{"formula": "AgPtCu₂", "sg": "P2/c", "xc": "PBEsol", "cell volume per atom [Å³/atom]": 13.8}
{"formula": "HfZr3Pb2As2", "sg": "P-3m1", "case": "P-3m1 order with 0% unlike pairs", "xc": "r2SCAN", "cell volume per atom [Å³/atom]": 22.8}
{"formula": "Ta₇Ni", "sg": "I4/mmm", "case": "at 4.5 GPa", "xc": "PET-MAD-S 1.6 (machine-learned potential)", "cell volume per atom [Å³/atom]": 16.6}
{"formula": "Sn₂S₃Te", "sg": "P3m1", "case": "-1.5% uniaxial strain along [1-100]", "xc": "rev-vdW-DF2", "cell volume per atom [Å³/atom]": 25.1}
{"formula": "SiGe", "sg": "P-6m2", "case": "-1.5% biaxial strain in the (10-10) plane", "xc": "PBEsol", "cell volume per atom [Å³/atom]": 20.9}
{"formula": "AuAgS₄", "sg": "P2/c", "case": "+1% biaxial strain in the (001) plane", "xc": "PBEsol", "cell volume per atom [Å³/atom]": 19.9}
{"formula": "WMoP₂As₂", "sg": "Cm", "case": "+1.5% biaxial strain in the (010) plane", "xc": "PET-OMat-S (machine-learned potential)", "cell volume per atom [Å³/atom]": 16.3}
{"formula": "V₂MoS₈", "sg": "Cmm2", "xc": "PBEsol", "cell volume per atom [Å³/atom]": 25.4}
{"formula": "Ag₂CdSnTeS₂Se", "sg": "Cm", "xc": "SOGGA", "cell volume per atom [Å³/atom]": 26.3}
{"formula": "nevskite (BiSe)", "case": "-1.5% uniaxial strain along [1-100]", "xc": "r²SCAN+D3(BJ)", "cell volume per atom [Å³/atom]": 29.9, "expt.": "unstrained BiSe (Fm-3m): volume = 26.87 Å³/atom (diffraction)"}
{"formula": "RuNi₃Cu₄", "sg": "P-4m2", "xc": "PBEsol", "cell volume per atom [Å³/atom]": 11.3}
{"formula": "YGaCl6", "sg": "R-3", "xc": "r2SCAN", "cell volume per atom [Å³/atom]": 24.4}
{"formula": "In₂Al₅As₆Bi", "sg": "R3m", "xc": "MACE-MPA-0 (machine-learned potential)", "cell volume per atom [Å³/atom]": 25.9}
{"formula": "Hf₂Co₆C", "sg": "Fm-3m", "xc": "PBEsol", "cell volume per atom [Å³/atom]": 11.2}
{"formula": "NbNi4", "sg": "R-3m", "xc": "PET-OMat-S (machine-learned potential)", "cell volume per atom [Å³/atom]": 12.5}
{"formula": "C11H7N", "sg": "P21", "case": "at 6 GPa", "xc": "SevenNet-l3i5+D3(BJ) (machine-learned potential)", "cell volume per atom [Å³/atom]": 7.4, "expt.": "C11H7N (P21) at ambient pressure: volume = 10.20 Å³/atom (100 K, diffraction)"}
{"formula": "Al7P6Sb", "sg": "Cm", "case": "+0.75% uniaxial strain along [010]", "xc": "GFN1-xTB (tight binding)", "cell volume per atom [Å³/atom]": 21.9}
{"formula": "MgPb₄SSe₄", "sg": "I4/m", "case": "-1% biaxial strain in the (001) plane", "xc": "r2SCAN", "cell volume per atom [Å³/atom]": 26.9}
{"formula": "CaWMnP₂", "sg": "I-4m2", "case": "+1% uniaxial strain along [100]", "xc": "PET-OMat-S (machine-learned potential)", "cell volume per atom [Å³/atom]": 17.6}
{"formula": "Ni₃InSn₂", "sg": "P6/mmm", "xc": "r²SCAN-L", "cell volume per atom [Å³/atom]": 17.3}
{"formula": "C₂H₆N₄Se₂", "sg": "P2₁/c", "xc": "r²SCAN+D3(BJ)", "cell volume per atom [Å³/atom]": 11.3}
{"formula": "In₂NbVO₈", "sg": "P2", "xc": "CHGNet 0.3.0 (machine-learned potential)", "cell volume per atom [Å³/atom]": 12.1}
{"formula": "Mn₃Co₄Ga", "sg": "P4/mmm", "xc": "SevenNet-l3i5 (machine-learned potential)", "cell volume per atom [Å³/atom]": 11.6}
{"formula": "NbIrSi", "sg": "Pnma", "xc": "PBEsol", "cell volume per atom [Å³/atom]": 14.6, "expt.": "volume = 14.76 Å³/atom (diffraction)"}
{"formula": "CsRb2Ag3As2", "sg": "R-3m", "case": "-1.5% biaxial strain in the (0001) plane", "xc": "PET-MAD-S 1.6 (machine-learned potential)", "cell volume per atom [Å³/atom]": 30.3}
{"formula": "Ta₂CoSi₂", "sg": "P4/mbm", "xc": "TM", "cell volume per atom [Å³/atom]": 13.9}
{"formula": "Ba₃FeSn₂O₉", "sg": "P-3m1", "case": "+1.6% uniaxial strain along [11-20]", "xc": "PBEsol", "cell volume per atom [Å³/atom]": 13.5}
{"formula": "Mg2HgZnSe3S", "sg": "Cm", "case": "at 3 GPa", "xc": "PBEsol", "cell volume per atom [Å³/atom]": 23.7}
{"formula": "TiNbSn2As2", "sg": "P4mm", "xc": "PBEsol", "cell volume per atom [Å³/atom]": 19.4}
{"formula": "Fe₁₂Co₃Ni", "sg": "Pm-3m", "xc": "EAM (force field)", "cell volume per atom [Å³/atom]": 11.6}
{"formula": "cubic NO₂", "sg": "Im-3", "xc": "r²SCAN+D3(BJ)", "cell volume per atom [Å³/atom]": 12.2, "expt.": "volume = 12.94 Å³/atom (100 K, diffraction)"}
{"formula": "wurtz-stannite Cu₂ZnGeSe₄", "case": "+1.6% biaxial strain in the (100) plane", "xc": "PBEsol", "cell volume per atom [Å³/atom]": 21.8, "expt.": "unstrained Cu2ZnGeSe4 (I-42m): volume = 21.73 Å³/atom (diffraction)"}